Calculated properties

Q: What does r²SCAN+rVV10 give for the (110) facet of MgC20N2F28 (space group P-1, no. 2)?
A: The ionization energy is 6.4 eV.

Task: estimate the HSE06 hybrid DFT result for Bi2CaTe4 (space group R-3m, no. 166).
Answer: calculated direct band gap 1.08 eV

Task: estimate the the study of doping limits (r²SCAN, against HSE06's band edges) result for ordered K0.5Na0.5BiTi2O6 (space group Amm2, no. 38).
Answer: Fermi-level limit for hole doping, measured upward from the top of the valence band 2.09 eV and n-type doping limit (E_CBM − E_F) 1.22 eV

Task: estimate the r2SCAN meta-GGA result for Zr16ScSi7 (space group I422, no. 97).
Answer: compression modulus 120 GPa

Q: What does r2SCAN meta-GGA give for Ga12Zr36CO12 (space group Pmm2, no. 25) (spin-unpolarized)?
A: The crystallographic density D_x is 7.01 g/cm3, the crystal binding energy relative to isolated atoms is 6.06 eV per atom and the electronic DOS g(E_F) is 0.483 per eV per atom.

Task: estimate the HSE06 hybrid DFT result for Na2CrF4 (space group P21/c).
Answer: E_f -2.8 eV per atom

Task: estimate the r2SCAN meta-GGA result for Hf5Ge4 (space group Pnma).
Answer: total magnetic moment per atom 0.0 μB/atom

Q: What does GW (G₀W₀@HSE06) give for InAsTe3 (space group P2_1/m, no. 11) (start: HSE06)?
A: The calculated band gap is 0.1 eV.

Q: What does r2SCAN meta-GGA give for Au3Mg2Sc (space group P-3m1, no. 164)?
A: The average vacancy-set energy is 0.98 eV.

Q: What does an estimate of Eu²⁺'s light (r²SCAN+U ΔSCF and a learned potential's force constants) give for Sr3Ge2B6O16 (space group P-1)?
A: The estimated ΔE_Stokes(Eu²⁺) is 0.53 eV and the estimated Eu²⁺ emission bandwidth at room temperature is 307 meV.

Q: What does TASK give for Hg2AgBS4 (space group Pmn2_1, no. 31)?
A: The calculated band gap is 1.5 eV.

Q: What does r2SCAN meta-GGA give for LiGdP4O12 (space group C2/c) (remark: the magnetic order is undecided)?
A: The largest atom-resolved magnetic moment is 6.88 μ_B, the J_s is 0.36 T and the energetic preference for ferromagnetism over the lowest-lying alternative ordering is 0.0 meV per magnetic atom.

Q: What does r2SCAN meta-GGA give for the (111) facet of Ni3Gd4C5 (space group C2/m, no. 12)?
A: The work function is 2.8 eV.

Q: What does r2SCAN meta-GGA give for the (20-25) surface of Mg2IrCu3 (space group R-3m)?
A: The γ_surf is 1.6 J/m2.

Task: estimate the r2SCAN meta-GGA result for CdI2-type zirconium(IV) telluride.
Answer: compression modulus 20 GPa

Q: What does r2SCAN meta-GGA give for the (021) facet of Hf3CaN4 (space group Cmmm, no. 65) (remark: on (021), O next to Hf, H to N)?
A: The r2SCAN dissociative adsorption energy of H2O (adjacent fragments) is -1.52 eV.

Task: estimate the r²SCAN+rVV10 result for CaSn2F6 (space group P-1).
Answer: total magnetic moment per atom 0.0 μB/atom

Q: What does r2SCAN meta-GGA give for RuTiBiO6 (space group P312, no. 149)?
A: The largest atom-resolved magnetic moment is 1.54 μ_B, the J_s is 0.00 T and the energetic preference for ferromagnetism over the lowest-lying alternative ordering is -36 meV per magnetic atom.

Task: estimate the a calculation of effective masses (r²SCAN on HSE06's structure, without spin-orbit coupling) result for Ag16Ge7SiO24 (space group P1).
Answer: electron effective mass in the lightest direction 0.35 m0, heaviest principal electron mass 0.65 m0, electron effective mass for density of states calculations 0.48 m0, energy separation to the next conduction band at the CBM 2.16 eV, minimum interband spacing to the next-higher band over near-edge electron states 1.75 eV and energy of the lowest opposite-spin conduction state above the conduction band minimum 0.00 eV

Task: estimate the r2SCAN meta-GGA result for the (121) facet of zinc aluminum sulfide (ZnAl2S4) (space group I-4, no. 82).
Answer: γ_surf 0.8 J/m2

Q: What does r2SCAN meta-GGA give for Ir7Co3 (space group C2/m, no. 12)?
A: The crystallographic density D_x is 18.92 g/cm3, the energy above the lowest-energy combination of other phases is 41 meV/atom, the crystal binding energy relative to isolated atoms is 6.36 eV per atom and the electronic DOS g(E_F) is 1.01 per eV per atom.

Task: estimate the RPA, on RPBE's structures result for the (001) facet of Sn2Al4NiCa2 (space group I4/mmm, no. 139).
Answer: RPA adsorption energy of CO -0.17 eV

Task: estimate the r²SCAN+rVV10 result for CdCu2SiTeSe3 (space group Cm, no. 8).
Answer: crystallographic density D_x 5.61 g/cm3, energy above the lowest-energy combination of other phases 18 meV/atom and crystal binding energy relative to isolated atoms 3.51 eV per atom

Q: What does DFT (PBEsol) give for Mo24Si7P (space group Im-3, no. 204)?
A: The total magnetic moment per atom is 0.0 μB/atom.